{"formula": "rhombohedral Cr3 O6 Ti1", "sg": "R3, #146", "xc": "LDA", "electronic density of states near the Fermi level (within about 0.2 eV) [states/eV per atom]": 0.385, "spin polarization near the Fermi level [%]": -99.23, "highest spin moment of any atom [Bohr magnetons]": 2.763}
{"formula": "orthorhombic Cl1 I1 Tl2", "sg": "Amm2, #38", "case": "-4.5% uniaxial strain along [100]", "xc": "HSE06", "calculated minimum direct energy gap [eV]": 2.432}
{"formula": "NbTi3Si2Ge2", "sg": "Pmmm", "case": "+1.5% uniaxial strain along [010]", "xc": "PET-OMat-S (machine-learned potential)", "volume per atom [A^3/atom]": 15.9}
{"formula": "monoclinic C5 Hf2 Ta3", "sg": "C2/m, #12", "xc": "SevenNet-0 (machine-learned potential)", "lowest zone-center optical phonon frequency (negative if imaginary) [cm^-1]": 76.59}
{"formula": "orthorhombic Ge2 S1 Se1", "sg": "Pmn21, #31", "xc": "rev-vdW-DF2", "hole effective mass (harmonic mean over directions) [m_e]": 0.319}
{"formula": "wurtzite aluminum nitride", "sg": "P63mc, #186", "case": "+3.6% uniaxial strain along [11-20]", "xc": "HSE06@PBE", "calculated minimum direct energy gap [eV]": 5.103, "measured": "unstrained AlN (wurtzite, P63mc): band gap = 6.2 eV (300 K, direct)"}
{"formula": "trigonal Cd2 Se3 Zn1", "sg": "P3m1, #156", "case": "-1.5% biaxial strain in the (11-20) plane", "xc": "Stillinger-Weber (force field)", "volume per atom [A^3/atom]": 25.4}
{"formula": "tetragonal Ca1 O6 Pb1 Ti2", "sg": "P4mm, #99", "xc": "PBE", "remark": "without LO-TO splitting", "highest optical phonon frequency at Γ [cm^-1]": 757}
{"formula": "CaSnO2", "case": "sheet, +1.6% biaxial strain in its plane", "xc": "PBE", "calculated energy band gap [eV]": 1.83}
{"formula": "tetragonal Ir1 La2 Pd3 Si4", "sg": "P4mm, #99", "case": "on the lattice of La2Pd3IrGe4", "xc": "r²SCAN", "electronic density of states near the Fermi level (within about 0.2 eV) [states/eV per atom]": 0.516}
{"formula": "farringtonite-type Co3P2O8", "sg": "P21/c, #14", "xc": "PBE+U", "magnetic moment per atom [μB per atom]": 0.23}
{"formula": "GeSiN2O", "sg": "Cm", "xc": "GLLB-SC", "remark": "doubtful", "hole effective mass (harmonic mean over directions) [m_e]": 2.971}
{"formula": "tetragonal perovskite barium titanate", "xc": "PBEsol", "remark": "without LO-TO splitting", "highest optical phonon frequency at Γ [cm^-1]": 523, "measured": "highest zone-centre phonon = 519 cm⁻¹ (polycrystal, Raman)"}
{"formula": "hexagonal As3 Ga3 Mg1 Mn6", "sg": "P-6m2, #187", "case": "+2.4% biaxial strain in the (0001) plane, other dimensions held", "xc": "PET-OMat-S (machine-learned potential)", "E(ε) − E(0) [meV atom⁻¹]": 14.00, "mean biaxial stress (tension positive) [GPa]": 5.879}
{"formula": "monoclinic Pd2 Pt1 Si4 V1", "sg": "Pm, #6", "xc": "PBE", "electronic density of states near the Fermi level (within about 0.2 eV) [states/eV per atom]": 0.590}
{"formula": "monoclinic Cl2 N2 Pb2 Si1", "sg": "C2/m, #12", "xc": "PBE", "electron band mass [m_e]": 0.56}
{"formula": "orthorhombic Al1 Ga1 N2", "sg": "Pmn21, #31", "xc": "HSE06@PBE", "calculated energy band gap [eV]": 4.03}
{"formula": "γ-MoC", "sg": "P-6m2", "xc": "r²SCAN", "heat of formation [eV/atom]": -0.21, "measured": "formation enthalpy = -8.4 kJ/mol (simple hexagonal, 298 K)"}
{"formula": "monoclinic In1 N4 Sc3", "sg": "C2/m, #12", "case": "-3% biaxial strain in the (001) plane", "xc": "LDA", "hole effective mass (harmonic mean over directions) [m_e]": 0.599}
{"formula": "rhombohedral scandium oxide", "sg": "R3m, #160", "xc": "PBEsol", "volume per atom [A^3/atom]": 12.1, "measured": "Sc2O3 (Ia-3): volume = 11.89 Å³/atom (296 K, diffraction)"}
{"formula": "BaSrPb2O6", "sg": "P4/mmm", "xc": "MACE-MPA-0 (machine-learned potential)", "volume per atom [A^3/atom]": 16.1}
{"formula": "rhombohedral Co3 Ir1 Si4", "sg": "R3, #146", "case": "+2% uniaxial strain along [0001]", "xc": "PBE", "unit-cell parameter a [Å]": 6.364, "c-axis length [Å]": 8.020, "density ρ [g/cm^3]": 8.524, "average nearest-neighbor distance ⟨d_NN⟩ [Å]": 2.353, "smallest first-neighbour distance of cobalt [Å]": 2.341, "maximum distance from Co to its first-shell neighbors [Å]": 2.859}
{"formula": "trigonal Pt1 Se10 Sn4", "sg": "P-3m1, #164", "xc": "rev-vdW-DF2", "volume per atom [A^3/atom]": 24.9}
{"formula": "cubic silica", "sg": "Fd-3m, #227", "case": "+2.4% uniaxial strain along [001]", "xc": "r²SCAN", "E(ε) − E(0) [meV atom⁻¹]": 2.669, "stress along the uniaxial loading direction (positive for tension) [GPa]": 2.240}
{"formula": "cubic perovskite strontium hafnate", "xc": "PBEsol", "remark": "without LO-TO splitting", "highest optical phonon frequency at Γ [cm^-1]": 598}
{"formula": "hexagonal Au1 Ga1 Se1 Te1", "sg": "P-6m2, #187", "case": "on the lattice of InGaSeTe", "xc": "LDA", "electronic density of states near the Fermi level (within about 0.2 eV) [states/eV per atom]": 0.377}
{"formula": "half-Heusler TmNiSb", "xc": "PET-OMat-S (machine-learned potential)", "volume per atom [A^3/atom]": 20.7, "measured": "volume = 20.26 Å³/atom (diffraction)"}
{"formula": "In3AlN2Sb2", "sg": "Pmm2", "case": "-2.4% uniaxial strain along [010]", "xc": "PET-MAD-S 1.6 (machine-learned potential)", "volume per atom [A^3/atom]": 22.0}
{"formula": "tetragonal C5 Hf2 Nb2 Ti1", "sg": "I4mm, #107", "case": "at 8 GPa", "xc": "PBEsol", "volumetric change [%]": -2.663}
{"formula": "D022 Ni3Ta", "sg": "I4/mmm", "xc": "PW91", "electronic density of states near the Fermi level (within about 0.2 eV) [states/eV per atom]": 0.369, "average Fermi velocity [10⁵ m/s]": 4.438}
{"formula": "rhombohedral Al1 Cu3 Pt1", "sg": "R3m, #160", "xc": "EAM (force field)", "incompressibility [GPa]": 106}
{"formula": "Sn4Ge3", "sg": "C2/m", "xc": "LDA", "electronic density of states near the Fermi level (within about 0.2 eV) [states/eV per atom]": 0.460}